{"compound": "trigonal Zn3Hg3S2Se4", "space_group": "P3m1", "system": "neutral Hg antisite on the Zn site (site 3 of 3), 48-atom supercell", "method": "HISS+SOC", "calculated largest E_g near the Fermi energy [eV]": 0.849, "calculated E_LUMO − E_HOMO [eV]": 0.849}
{"compound": "tetragonal Pt3RuCa2Si4", "space_group": "P-4m2", "method": "r2SCAN+SOC", "electronic density of states near the Fermi level (within about 0.4 eV) [states/eV per atom]": 0.357}
{"compound": "rhombohedral Sc2SbTe", "space_group": "R-3m", "system": "(11-20) surface, 4.1 Å thin film", "method": "r2SCAN", "average distance from each atom to its closest neighbor [Å]": 2.800, "film thickness t from the outermost nuclear positions [Å]": 2.738, "minimum nearest-neighbour distance [Å]": 2.794}
{"compound": "KCaAs", "space_group": "P4/nmm", "method": "HSE06", "calculated largest E_g near the Fermi energy [eV]": 2.061, "calculated E_LUMO − E_HOMO [eV]": 2.061}
{"compound": "monoclinic MoW3Ge2Si6", "space_group": "C2/m", "system": "Ga dopant on a Si site (next to 3 Mo, 5 Si and 2 W), on 1 of 18 sublattice sites", "method": "HSEsol", "electronic density of states near the Fermi level (within about 0.4 eV) [states/eV per atom]": 0.138}
{"compound": "cubic Zn2NiCo", "space_group": "Fm-3m", "system": "(110) surface, 4.0 Å thin film", "method": "PBEsol", "E_surf [J m-2]": 1.79}
{"compound": "orthorhombic Pt2GeSi", "space_group": "Pmma", "system": "Ga dopant on a Ge site, x_Ga = 25%", "method": "optB88-vdW", "electronic density of states near the Fermi level (within about 0.4 eV) [states/eV per atom]": 0.175}
{"compound": "Mg3Au", "space_group": "P31m", "method": "r2SCAN-L", "electronic density of states near the Fermi level (within about 0.4 eV) [states/eV per atom]": 0.289}
{"compound": "monoclinic CuAuRb2Te2", "space_group": "C2/m", "system": "(010) surface, 8.1 Å thin film", "method": "LDA", "IP [eV]": 3.42}
{"compound": "trigonal ZnCd5S4Se2", "space_group": "P3m1", "method": "r2SCAN", "lattice parameter a [Å]": 4.155, "lattice constant c [Å]": 20.52}
{"compound": "orthorhombic GaIn2Sc2N5", "space_group": "Immm", "system": "(010) surface, 9.1 Å thin film", "method": "LDA", "conduction band minimum below the vacuum level [eV]": 3.76}
{"compound": "tetragonal Al2GaInN4", "space_group": "I-42m", "system": "neutral In-site vacancy, 40-atom supercell", "method": "r2SCAN", "total spin moment per cell [μ_B]": 3, "highest spin moment of any atom [μ_B]": 0.540}
{"compound": "L12 Ru3Nb", "space_group": "Pm-3m", "system": "As dopant on a Nb site, on 1 of 8 sublattice sites", "method": "r2SCAN", "electronic density of states near the Fermi level (within about 0.4 eV) [states/eV per atom]": 1.037}
{"compound": "SnPt3S4Se4", "space_group": "P-3m1", "system": "Te substituting for S (site 1 of 2), 1 in 16", "method": "PET-MAD-S 1.6 (machine-learned potential)", "remark": "doubtful: it includes the strain energy of another functional's geometry", "substitution energy [eV]": 0.15}
{"compound": "hexagonal CuNbSe2", "space_group": "P63mc", "method": "PBEsol", "V/N [Å³/atom]": 18.3}
{"compound": "tetragonal CoRuSc4", "space_group": "I422", "system": "(100) surface, 6.3 Å thin film", "method": "r2SCAN", "E_surf [J m-2]": 1.23}
{"compound": "hexagonal Zn3Ni2Y", "space_group": "P6/mmm", "system": "neutral Y antisite on the Ni site, 36-atom supercell", "method": "HSE12s", "electronic density of states near the Fermi level (within about 0.4 eV) [states/eV per atom]": 0.436}
{"compound": "monoclinic NiPt2HfSi4", "space_group": "Pm", "system": "neutral Hf-site vacancy, 32-atom supercell", "method": "PBEsol", "electronic density of states near the Fermi level (within about 0.4 eV) [states/eV per atom]": 0.355}
{"compound": "PrCo2B2", "space_group": "I4/mmm", "system": "(101) surface, 13.2 Å film", "method": "PET-OMat-S (machine-learned potential)", "E_surf [J m-2]": 2.07}
{"compound": "Co3AuSn2", "system": "(10-10) film, about 11 Å thick (on the ordered crystal's own axes), with In for the outermost Sn", "method": "HSE06", "magnetization M [μB per atom]": 0.88}
{"compound": "tetragonal silver indium telluride", "space_group": "P-4m2", "system": "Ga dopant on an In site, on 1 of 8 sublattice sites", "method": "HSE06", "calculated largest E_g near the Fermi energy [eV]": 0.738, "calculated E_LUMO − E_HOMO [eV]": 0.738, "expt.": "undoped AgInTe2 (I-42d): band gap 0.96 eV"}
{"compound": "monoclinic Re2HfS3Se2Te", "space_group": "Cm", "method": "r2SCAN+rVV10", "harmonic mean of the directional hole effective masses [mₑ]": 1.522}
{"compound": "tetragonal In2AuBaGe", "space_group": "I4mm", "system": "(100) surface, 4.7 Å thin film", "method": "r2SCAN+SOC", "electron work function [eV]": 3.62}
{"compound": "monoclinic Mo4Ta2C3", "space_group": "C2/m", "system": "neutral native Mo interstitial, 27-atom host supercell, chemical potentials taken from the elemental phases", "method": "PBEsol", "formation energy [eV]": 7.74}